Calculated properties

When rhombohedral Mn1 O6 Ti2 Zn1 (R3, no. 146) (+0.75% shear strain between [1-100] and [11-20]) is calculated with DFT-PBE, the average nearest-neighbour interatomic distance is 1.929 angstrom, the min. Ti–1NN distance is 1.887 angstrom and the longest Ti bond length in the first coordination shell is 2.121 angstrom.

When a 2D sheet of Hf1 Se2 Te2 Zr1 is calculated with DFT-r2SCAN (remark: doubtful: so small a gap may close between the k-points), the calculated bandgap energy is 0.06 eV.

When monoclinic Mg1 O8 W2 Zn1 (P2, no. 3) (+3% biaxial strain in the (001) plane, other dimensions held) is calculated with DFT-HSE06, the calculated bandgap energy is 4.31 eV.

When Pt2PdNiSi4 (Pm) (-0.75% biaxial strain in the (001) plane) is calculated with PW91, the electronic density of states near the Fermi level (within about 0.2 eV) is 0.269 states/eV per atom.

We ran rev-vdW-DF2 on trigonal Ga4 Ge1 Te7 (P-3m1, no. 164) (remark: doubtful) and found that its lattice constant a is 4.133 angstrom and its c-axis lattice parameter is 21.59 angstrom.

When rhombohedral NaLuS2 (sodium lutetium sulfide) (R-3m, no. 166) (+2.4% shear strain between [1-100] and [11-20]) is calculated with PET-OMat-S (machine-learned potential), the lowest Γ-point phonon frequency excluding acoustic modes (imaginary reported as negative) is 110.1 cm-1.

We ran r2SCAN+D3(BJ) on Mo4SSeTe6 (Pm) (+1% uniaxial strain along [010]) and found that its V/N is 23.8 Å³ per atom.

We ran DFT-PBEsol on tetragonal Cd1 Mg2 O4 Zn1 (P4/mmm, no. 123) and found that its formation energy is -1.89 eV/atom.

When MoTaCSi (R3m) is calculated with DFT-PBE, the electronic density of states near the Fermi level (within about 0.2 eV) is 0.801 states/eV per atom and the avg. Fermi velocity vF is 3.725 10⁵ m/s.

When Ba2CoGe2O7 (P-421m) is calculated with PBE+U, the largest single-site spin moment (m_max) is 2.700 μB. As measured, it has an ordered moment of 2.7 μB (melilite type, orthorhombic Cmm2 description, single crystal, for Co, 4 K, spherical neutron polarimetry).

When monoclinic As1 La2 O8 Ta1 (Cm, no. 8) is calculated with CHGNet 0.3.0 (machine-learned potential), the V/N is 13.2 Å³ per atom.

When tetragonal Ag1 In1 La2 Sb4 (P-4m2, no. 115) (at 1.5 GPa) is calculated with DFT-r2SCAN, the V/N is 27.5 Å³ per atom.

When AlBP2 (Pm) (+0.5% uniaxial strain along [001]) is calculated with PBE0@PBE, the calculated smallest valence-to-conduction band gap at the same k-point is 1.992 eV.

We ran GW (G0W0 from PBE) on MoSSe (P63mc) and found that its calculated smallest valence-to-conduction band gap at the same k-point is 1.981 eV.

When orthorhombic Se4 Sn1 Ti1 (Imma, no. 74) is calculated with DFT (LDA), the electronic density of states near the Fermi level (within about 0.4 eV) is 0.392 states/eV per atom.

When monoclinic O6 Si2 Ti1 (C2, no. 5) (+2% biaxial strain in the (100) plane) is calculated with DFT-PBEsol, the harmonic average of the effective mass of holes over crystal directions is 2.487 m_e.

When rhombohedral Mn1 O3 V1 (R-3, no. 148) is calculated with DFT-PBEsol, the largest single-site spin moment (m_max) is 4.044 μB.

When a 2D sheet of Mo3 Se1 Te7 W1 is calculated with RPBE (remark: doubtful), the E_vac − EF is 4.35 eV.

When CsCl-type VFe is calculated with DFT-PBEsol, the net magnetization is 0.38 μB per atom. Measurements on VFe (Pm-3m) find a net moment of 0.41 μB/atom (roughly).

We ran MACE-MPA-0 (machine-learned potential) on trigonal ordered Zr1.5Ti1.5C2 (P3m1, no. 156) and found that its lowest Γ-point phonon frequency excluding acoustic modes (imaginary reported as negative) is -43.23 cm-1.

We ran DFT-PBE on rhombohedral Co3 Mn2 S2 (R-3m, no. 166) (-4.5% biaxial strain in the (0001) plane) and found that its net magnetization is 1.02 μB per atom.

We ran PET-OMAD-S (machine-learned potential) on Hf3Se4Te2 (P3m1) (remark: doubtful: it includes the strain energy of another functional's geometry) and found that its formation energy is -1.14 eV/atom.

When hexagonal Re1 S2 Se2 W1 (P-6m2, no. 187) (at 6 GPa) is calculated with r2SCAN+rVV10, the net magnetization is 0.13 μB per atom.

When monoclinic C2 Hf3 N4 Nb3 (Cm, no. 8) is calculated with PET-OMat-S (machine-learned potential), the V/N is 11.6 Å³ per atom.